Computed values

Compound, Space group, System, Theory, Atomic volume [Å³/atom], expt.
epsilon-Ti₂N, -, -, GGA-PBEsol, 12.0, volume 12.37 Å³/atom (diffraction)
ZrRh3, R-3m, -, r²SCAN, 15.2, ZrRh3 (Pm-3m): volume 14.68 Å³/atom (diffraction)
IrO2, P42/mnm, -1.5% uniaxial strain along [001], LAK, 11.0, unstrained IrO2 (P42/mnm): volume 10.68 Å³/atom (diffraction)
Mg3Ca, Fm-3m, -, GGA-PBEsol, 25.5, -
orthorhombic W₂MoSi₆, "C222, No. 21", -, r²SCAN, 13.3, -
ScInS2, P63/mmc, -, HSE03, 22.6, -
rhombohedral ordered Hg₀.₈Zn₀.₂S₀.₆Se₀.₄, "R3m, No. 160", -, r2SCAN+SOC, 25.8, -
orthorhombic ordered K₀.₅Rb₀.₅AgO₂, "Amm2, No. 38", under 5 GPa pressure, r²SCAN, 16.4, -
tetragonal Pt₂PdAl, "P4/mbm, No. 127", -, AM05, 14.5, -
CrB-type WB, -, -, GGA-PBEsol, 10.3, WB (I41/amd): volume 10.27 Å³/atom (diffraction)
K2CaCdP2, P-4m2, -, SCAN+rVV10, 27.2, -
InGa6Sb7, R3m, -, GGA-PBEsol, 29.4, -
orthorhombic ordered Cd₀.₇₅Zn₀.₂₅Te, "Amm2, No. 38", uniaxially strained by +3% along [100], vdW-DF-C09, 32.6, -
L21 ScPd₂In, -, -, LAK, 18.6, -
tetragonal VMo₃Cu₄Al₄, "I4mm, No. 107", under 8 GPa pressure, r²SCAN, 13.3, -
La2InCu, Fm-3m, -, HSE, 28.9, -
Cd3S2Se, R3m, -, LDA, 25.4, -
CaMg5Se6, C2/m, at 4 GPa, r²SCAN, 20.3, -
Mg3CdPt4In4, P-43m, -, PET-OMAD-S (machine-learned potential), 21.0, -
hexagonal Mg₂LaHgP₃, "P6₃/mmc, No. 194", uniaxially strained by +1.2% along [11-20], CHGNet 0.3.0 (machine-learned potential), 24.2, -
orthorhombic Ca₂PdAu, "Immm, No. 71", -, r²SCAN, 22.5, -
orthorhombic HgBe₃STe₃, "Amm2, No. 38", -, r2SCAN+rVV10, 23.0, -
Ga4AlBN6, R3, -, r²SCAN, 10.2, -
wurtzite BP, "P6₃mc, No. 186", "biaxial ε_∥ = +1.5%, (11-20) plane", HSE, 11.9, unstrained BP (F-43m): volume 11.68 Å³/atom (diffraction)